{"compound": "cubic double perovskite strontium aluminum niobate", "method": "r²SCAN+rVV10", "atomic volume [Å³/atom]": 11.7}
{"compound": "ThV2Al20", "space_group": "Fd-3m, #227", "method": "r2SCAN", "theoretical density [g/cc]": 3.84, "energy relative to the most stable decomposition products [meV/atom]": -30, "atomization energy per atom [eV/atom]": 4.01, "DOS(EF) [per eV per atom]": 0.34}
{"compound": "thulium tantalate (TmTaO4)", "space_group": "P2/c, #13", "method": "r2SCAN", "enthalpy of formation [eV/atom]": -3.61}
{"compound": "Mg3Nb6O9F2 (0001) surface", "space_group": "P-3m1, #164", "method": "r2SCAN", "surface formation energy [J/m²]": 1.01}
{"compound": "chalcopyrite silver indium selenide", "space_group": "I-42d, #122", "method": "r²SCAN+rVV10", "enthalpy of formation [eV/atom]": -0.50, "experiment": "formation enthalpy -241.8 kJ/mol"}
{"compound": "Cu2MgS2", "space_group": "P4_12_12, #92", "method": "HSE06", "computed energy gap [eV]": 3.18}
{"compound": "Gd5P7", "space_group": "C2/m, #12", "method": "r2SCAN", "remark": "the magnetic order is undecided", "magnetic moment per atom [Bohr magnetons per atom]": 0.00}
{"compound": "B20 RhGe", "space_group": "P213", "method": "r2SCAN", "enthalpy of formation [eV/atom]": -0.49, "experiment": "RhGe (Pnma): formation enthalpy -113.8 kJ/mol (direct synthesis calorimetry)"}